At the DFT-HSE06 level, CaPtFeSi2 (I-4m2, no. 119) shows an E_f of -0.5 eV/atom.

At the r²SCAN+rVV10 level, MgBe3C8 (Immm, no. 71) (remark: doubtful) shows a hole conductivity effective mass (directional harmonic mean) of 1.935 m₀.

At the DFT-PBEsol level, MoPAs (Cmc21, no. 36) (-2.25% (001) biaxial strain) shows a V/N of 15 Å^3/atom.

At the DFT-r2SCAN level, AgHg2InS4 (I-42m, no. 121) (uniaxial strain ε = +2% along [001]) shows a lowest ω_opt(Γ) (< 0 if imaginary) of 25.66 cm-1.

According to DFT-HSE06, Cd7S2Se2Te3 (R3m, no. 160) has an E_f of -0.7 eV/atom.

At the HSE06+BSE level, CaHSCl (P63mc, no. 186) (constrained to the SrHSCl lattice) shows a binding energy of the first direct exciton of 1.229 eV, a lowest dipole-allowed exciton energy of 4.400 eV and a n(589 nm) with excitonic effects of 1.888.

According to DD-r²SCANH, Ba2Bi2O2Te3 (C2/m, no. 12) has a calculated minimum vertical band gap of 1.925 eV.

According to QSGW, Ga2AlN3 (P3m1, no. 156) (pressurized to 20 GPa) has a calculated minimum vertical band gap of 5.226 eV. In the lab, Ga2AlN3 (alloy, P63mc) shows a band gap of 4.09 eV (film, photoluminescence peak).